{"compound": "barium magnesium sulfide Ba2MgS3", "space_group": "P-3m1", "method": "M06-2X", "calculated min. direct gap [eV]": 5.540}
{"compound": "chalcopyrite silver aluminum sulfide", "space_group": "I-42d", "method": "PBEsol", "mean atomic volume [Å3/atom]": 20.7, "experimental value": "volume 20.80 Å³/atom (diffraction)"}
{"compound": "SnCu2STeSe", "space_group": "P21", "method": "MACE-MPA-0 (machine-learned potential)", "polycrystalline transverse sound velocity [km/s]": 1.725, "elastic Debye temperature θD [K]": 198.9}
{"compound": "ordered BeSiAs0.5P1.5", "space_group": "C2", "method": "r²SCAN", "mean clamped-ion dielectric constant": 8.941, "n∞ (orientational average)": 2.990}
{"compound": "intermetallic Mg2ScSn", "space_group": "P4/mmm", "system": "+2.4% biaxial strain in the (001) plane", "method": "HSE06", "density of states N(E) averaged over approximately EF ± 0.2 eV [states/eV per atom]": 0.307, "average Fermi velocity [10⁵ m/s]": 7.697, "energy difference ΔE with respect to the unstrained lattice [meV per atom]": 11.15, "average in-plane stress (tensile positive) [GPa]": 3.129}
{"compound": "Cr2YGeSi", "space_group": "I4mm", "method": "HSE12s", "remark": "not the ground state", "density of states N(E) averaged over approximately EF ± 0.2 eV [states/eV per atom]": 0.324, "spin polarization ratio near the Fermi energy [%]": 18.65, "highest spin magnetic moment among all atomic sites [μB]": 3.619}
{"compound": "cubic zirconium trialuminide", "method": "SevenNet-0 (machine-learned potential)", "remark": "without LO-TO splitting", "highest Γ-point phonon frequency [cm-1]": 261}
{"compound": "ruthenium manganese telluride RuMnTe4", "space_group": "P2/m", "method": "PBEsol+DMFT", "maximum PM-phase persistent d-shell moment [μB]": 3.323, "instantaneous d-shell moment (maximum over sites) [μB]": 3.516}
{"compound": "Ga3NAs2", "space_group": "P3m1", "system": "+2.4% biaxial strain in the (10-10) plane", "method": "HSEsol", "remark": "without LO-TO splitting", "highest Γ-point phonon frequency [cm-1]": 581}
{"compound": "intermetallic CuAuIn", "space_group": "Imma", "method": "OFR2", "formation energy [eV per atom]": -0.09}
{"compound": "Hf2Sn", "space_group": "Cmmm", "method": "r²SCAN", "longest Hf–X distance (X = first-shell neighbor) [Å]": 3.308}
{"compound": "Sc2Pd3In2", "space_group": "R-3m", "method": "optB88-vdW", "calculated electronic band gap [eV]": 0.00}